DFT results

Within MACE-MPA-0 (machine-learned potential), Tl3TaS4 (space group I-43m) is found to have a ΔH_f of -0.70 eV atom⁻¹.
Cu1 S2 Sc1 (space group P3m1) was studied in SCAN (remark: doubtful: it includes the strain energy of another functional's geometry), where its ΔH_f equals -1.53 eV atom⁻¹.
AlZrC2 (space group R-3m) was studied in GGA-PBE, where its ΔH_f equals -0.08 eV atom⁻¹.
Within PET-OMAD-S (machine-learned potential), Hf1 S4 Sn1 (space group I-4) is found to have a ΔH_f of -0.73 eV atom⁻¹.
Within PBE+rVV10L, C1 Mo1 N2 Ti2 (space group I4mm) (remark: doubtful: it includes the strain energy of another functional's geometry) is found to have a ΔH_f of -1.07 eV atom⁻¹.
Ag2 Sn1 (space group R-3m) was studied in revPBE, where its ΔH_f equals 0.07 eV atom⁻¹.
Br4 Cs1 K3 (space group Pm-3m) was studied in GGA-PBE, where its ΔH_f equals -1.83 eV atom⁻¹.
As measured, La2O3 (P-3m1) has a formation enthalpy of -1794.1 kJ/mol (298 K). hexagonal lanthana (space group P-3m1) was studied in GGA-PBE, where its ΔH_f equals -3.33 eV atom⁻¹.
Within GGA-PBE, Cs1 F4 K3 (space group Pm-3m) is found to have a ΔH_f of -2.66 eV atom⁻¹.
In the lab, ZnCO3 (R-3c) shows a formation enthalpy of -818.7 kJ/mol (powder, 298.15 K, solubility measurements combined with a published standard entropy). smithsonite (ZnCO3) (space group R-3c) was studied in MACE-MPA-0 (machine-learned potential), where its ΔH_f equals -1.58 eV atom⁻¹.
Au1 Cu2 Y3 (space group P-3m1) was studied in DFT-LDA (remark: doubtful: it includes the strain energy of another functional's geometry), where its ΔH_f equals -0.43 eV atom⁻¹.
Experimentally, Mg3Sb2 (P-3m1) has a formation enthalpy of -71.7 kcal/mol (298 K). α-magnesium antimonide was studied in LAK, where its ΔH_f equals -0.32 eV atom⁻¹.
Within GGA-PBEsol, Pd3 Ru1 (space group Pm-3m) is found to have a ΔH_f of 0.20 eV atom⁻¹.
MoSi2-type Hf2Cu was studied in DFT-LDA, where its ΔH_f equals -0.17 eV atom⁻¹.
Ge1 La1 Li1 (space group P63mc) was studied in GGA-PBEsol, where its ΔH_f equals -0.67 eV atom⁻¹.
Al3 N2 P1 (space group P3m1) was studied in GGA-PBE (remark: doubtful: it includes the strain energy of another functional's geometry), where its ΔH_f equals -0.88 eV atom⁻¹.
Within GGA-PBEsol, LiAu5 (space group F-43m) is found to have a ΔH_f of -0.10 eV atom⁻¹.
Experimentally, OsS2 (Pa-3) has a formation enthalpy of -146.4 kJ/mol (298 K). Within GGA-PBEsol, OsS2 (space group P42/mnm) is found to have a ΔH_f of -0.28 eV atom⁻¹.
Ag1 Al3 Co1 (space group P3m1) was studied in GGA-PBEsol, where its ΔH_f equals -0.30 eV atom⁻¹.
Within r2SCAN+SOC, Al1 Mo1 Nb1 Rh1 (space group P4mm) (remark: doubtful: it includes the strain energy of another functional's geometry) is found to have a ΔH_f of -0.39 eV atom⁻¹.
O3 Sn1 Zn2 (space group I4/mmm) was studied in GGA-PBEsol, where its ΔH_f equals -1.02 eV atom⁻¹.
Ag1 Ir2 Ti1 (space group P4/mmm) was studied in GGA-PBEsol, where its ΔH_f equals -0.30 eV atom⁻¹.
In experiments on YAl2 (Fd-3m), the formation enthalpy is -160 kJ/mol (give or take 0.026, at 298 K, by high-temperature Calvet calorimetry). cubic Laves phase yttrium dialuminide was studied in GGA-PBEsol, where its ΔH_f equals -0.55 eV atom⁻¹.
Within LAK, GaAlAs2 (space group R-3m) (remark: doubtful: it includes the strain energy of another functional's geometry) is found to have a ΔH_f of 0.02 eV atom⁻¹.
Al1 C1 Si1 Zr1 (space group P4/mmm) was studied in r²SCAN, where its ΔH_f equals 0.21 eV atom⁻¹.
Within GGA-PBE, I4 K1 Na3 (space group Pm-3m) is found to have a ΔH_f of -1.40 eV atom⁻¹.
In the lab, MgGeO3 (phase not stated) shows a formation enthalpy of -1208.3 kJ/mol (298 K). Within PBEsol+D3(BJ), magnesium metagermanate (MgGeO3) (space group R-3c) is found to have a ΔH_f of -2.15 eV atom⁻¹.
Al1 Ir2 W1 (space group P4/mmm) was studied in r²SCAN, where its ΔH_f equals -0.66 eV atom⁻¹.
Within PET-OMAD-S (machine-learned potential), Al2 As2 Ga1 Sb1 (space group I-4m2) is found to have a ΔH_f of -0.26 eV atom⁻¹.
Be1 S2 Se1 Zn2 (space group P3m1) was studied in PET-OMat-S (machine-learned potential), where its ΔH_f equals -0.79 eV atom⁻¹.
Al1 C1 Ta3 (space group Pm-3m) was studied in SevenNet-l3i5 (machine-learned potential), where its ΔH_f equals -0.36 eV atom⁻¹.
C1 N2 Ti1 V2 (space group P-6m2) was studied in r²SCAN (remark: doubtful), where its ΔH_f equals -1.06 eV atom⁻¹.